Experimentally, BaSnO3 (Pm-3m) has a shear modulus of 99.9 GPa (polycrystal, 95% dense, ultrasonic pulse-echo) and a Young's modulus of 244 GPa (ceramic, 298 K, 95% dense). GGA-PBEsol predicts that cubic BaSnO3 in Pm-3m has a G_Hill of 96.79 GPa, a modulus of elasticity (Hill average) of 238.8 GPa, a C11 of 280.1 GPa, a C12 of 84.21 GPa and a C44 of 96.01 GPa. MACE-MPA-0+D3(BJ) (machine-learned potential) predicts that Ga4InP3As2 in R3m, no. 160 has a G_Hill of 35.58 GPa, a modulus of elasticity (Hill average) of 92.41 GPa, a C11 of 132.2 GPa, a C12 of 51.34 GPa, a C13 of 43.85 GPa and a C33 of 145.2 GPa.